Computed values

zircon-type samarium vanadate by DFT-HSE06 => electronic permittivity 3.75, refractive index 1.94, birefringence 0.187, reflectance below the gap 0.102, electronic polarisability 9.62 Å³ per formula unit
beryllium selenide (BeSe) [P-3m1, no. 164] by r²SCAN and r²SCAN+rVV10 => electronic permittivity 4.94, ionic permittivity 1.44, refractive index 2.22, birefringence 0.240, reflectance below the gap 0.144, electronic polarisability 5.00 Å³ per formula unit [expt.: BeSe (F-43m): electronic permittivity = 6.1]
TiGeO4 [Cmmm, no. 65] by DFT-HSE06 => electronic permittivity 4.88, refractive index 2.21, birefringence 0.224, reflectance below the gap 0.142, electronic polarisability 7.99 Å³ per formula unit
blödite (Na2Mg(SO4)2·4H2O) by DFT-r2SCAN => electronic permittivity 2.23, ionic permittivity 3.27, refractive index 1.49, birefringence 0.005, reflectance below the gap 0.039, electronic polarisability 17.0 Å³ per formula unit [expt.: refractive index = 1.486 (bloedite, at 589 nm), size of the birefringence = 0.004 (bloedite, single crystal, at 589 nm)]
Sn2Mg2As3P [C2, no. 5] by r²SCAN and r²SCAN+rVV10 => electronic permittivity 9.22, ionic permittivity 2.41, refractive index 3.04, birefringence 0.118, reflectance below the gap 0.255, electronic polarisability 37.3 Å³ per formula unit
Hf2Se3S3 [Pm, no. 6] by DFT-HSE06 => electronic permittivity 7.18, refractive index 2.68, birefringence 0.584, reflectance below the gap 0.208, electronic polarisability 28.8 Å³ per formula unit
RbBiO2 [C2/c] by DFT-HSE06 => electronic permittivity 3.57, refractive index 1.89, birefringence 0.294, reflectance below the gap 0.095, electronic polarisability 9.40 Å³ per formula unit
Ce2NCl3 [Ibam, no. 72] by DFT-HSE06 => electronic permittivity 3.99, refractive index 2.00, birefringence 0.101, reflectance below the gap 0.111, electronic polarisability 17.2 Å³ per formula unit
MnBi4S7 [C2/m, no. 12] by r²SCAN and PBEsol+U => electronic permittivity 13.0, ionic permittivity 90.4, refractive index 3.61, birefringence 0.645, reflectance below the gap 0.321, electronic polarisability 57.0 Å³ per formula unit
BaMo2O14P3 [Cc, no. 9] by r²SCAN+U and HSE06 => electronic permittivity 3.61, ionic permittivity 7.27, refractive index 1.90, birefringence 0.212, reflectance below the gap 0.096, electronic polarisability 30.2 Å³ per formula unit
AlIrFeTi [F-43m, no. 216] by DFT-r2SCAN => electronic permittivity 28.5, ionic permittivity 16.2, refractive index 5.34, birefringence 0.000, reflectance below the gap 0.468, electronic polarisability 11.3 Å³ per formula unit
Bi2NiMnO6 [P21/c] by r²SCAN+U and HSE06 => electronic permittivity 7.32, ionic permittivity 81.7, refractive index 2.71, birefringence 0.087, reflectance below the gap 0.212, electronic polarisability 18.8 Å³ per formula unit
HgMg2Te3 [Cc, no. 9] by DFT-HSE06 => electronic permittivity 6.36, refractive index 2.52, birefringence 0.034, reflectance below the gap 0.187, electronic polarisability 31.1 Å³ per formula unit
Ba2Ru3O8 [C2/m] by r²SCAN and HSE06 => electronic permittivity 5.39, ionic permittivity 7.98, refractive index 2.32, birefringence 0.580, reflectance below the gap 0.158, electronic polarisability 27.6 Å³ per formula unit
Cs2Mo3O12Te [P63, no. 173] by DFT-r2SCAN => electronic permittivity 4.12, ionic permittivity 9.06, refractive index 2.03, birefringence 0.130, reflectance below the gap 0.116, electronic polarisability 35.8 Å³ per formula unit [expt.: size of the birefringence = 0.184 (for light of 546.1 nm)]
AlLi3SiO5 [Pna21, no. 33] by DFT-HSE06 => electronic permittivity 2.55, refractive index 1.60, birefringence 0.019, reflectance below the gap 0.053, electronic polarisability 8.01 Å³ per formula unit
PtY2CaO6 [P21/c, no. 14] by DFT-r2SCAN => electronic permittivity 4.69, ionic permittivity 15.1, refractive index 2.16, birefringence 0.066, reflectance below the gap 0.135, electronic polarisability 16.7 Å³ per formula unit
Sr7SnB6O18 [R-3, no. 148] by DFT-r2SCAN => electronic permittivity 2.97, ionic permittivity 8.19, refractive index 1.72, birefringence 0.009, reflectance below the gap 0.071, electronic polarisability 39.3 Å³ per formula unit
CaGd2O4 [Fd-3m] by DFT-HSE06 => electronic permittivity 3.42, refractive index 1.85, birefringence 0.000, reflectance below the gap 0.089, electronic polarisability 12.3 Å³ per formula unit
PbB5O7F3 [Cmc21, no. 36] by DFT-r2SCAN => electronic permittivity 2.64, ionic permittivity 5.15, refractive index 1.62, birefringence 0.135, reflectance below the gap 0.057, electronic polarisability 15.0 Å³ per formula unit
MnGeB2O6 [R-3, no. 148] by DFT-HSE06 => electronic permittivity 3.30, refractive index 1.82, birefringence 0.106, reflectance below the gap 0.084, electronic polarisability 9.53 Å³ per formula unit
VAl2F9 [P-3m1, no. 164] by DFT-HSE06 => electronic permittivity 1.97, refractive index 1.40, birefringence 0.001, reflectance below the gap 0.028, electronic polarisability 8.77 Å³ per formula unit
HfSrBaS4 [I4mm, no. 107] by r²SCAN and r²SCAN+rVV10 (remark: has imaginary modes) => electronic permittivity 6.18, refractive index 2.49, birefringence 0.117, reflectance below the gap 0.182, electronic polarisability 27.9 Å³ per formula unit, highest polar longitudinal frequency 443 cm-1
Li2BaMg(PO4)2 [P-3] by DFT-r2SCAN => electronic permittivity 2.80, ionic permittivity 5.63, refractive index 1.67, birefringence 0.018, reflectance below the gap 0.063, electronic polarisability 13.9 Å³ per formula unit
lutetium stannate (Lu2Sn2O7) [Fd-3m, no. 227] by DFT-HSE06 => electronic permittivity 3.86, refractive index 1.97, birefringence 0.000, reflectance below the gap 0.106, electronic polarisability 15.9 Å³ per formula unit
VTi2O4 [Fdd2, no. 43] by DFT-HSE06 => electronic permittivity 6.26, refractive index 2.50, birefringence 0.103, reflectance below the gap 0.184, electronic polarisability 11.3 Å³ per formula unit
Nb6FeBa8O24 [C2/m, no. 12] by r²SCAN+U and HSE06 (remark: has imaginary modes) => electronic permittivity 4.50, refractive index 2.12, birefringence 0.088, reflectance below the gap 0.129, electronic polarisability 71.1 Å³ per formula unit, highest polar longitudinal frequency 855 cm-1
CuRbO2 [Cmcm, no. 63] by DFT-r2SCAN => electronic permittivity 3.58, ionic permittivity 2.56, refractive index 1.89, birefringence 0.851, reflectance below the gap 0.095, electronic polarisability 8.59 Å³ per formula unit
AlLu3O6 [R-3, no. 148] by DFT-r2SCAN => electronic permittivity 3.72, ionic permittivity 7.67, refractive index 1.93, birefringence 0.017, reflectance below the gap 0.101, electronic polarisability 14.0 Å³ per formula unit
monoclinic Li2CoS2O8 by r²SCAN+U and HSE06 => electronic permittivity 2.49, ionic permittivity 3.31, refractive index 1.58, birefringence 0.013, reflectance below the gap 0.050, electronic polarisability 11.9 Å³ per formula unit
Mo2FeCsO8 [P-3m1, no. 164] by DFT-HSE06 => electronic permittivity 3.15, refractive index 1.78, birefringence 0.105, reflectance below the gap 0.078, electronic polarisability 22.7 Å³ per formula unit
LiErW2O8 [P2/c] by DFT-HSE06 => electronic permittivity 3.89, refractive index 1.97, birefringence 0.077, reflectance below the gap 0.107, electronic polarisability 16.8 Å³ per formula unit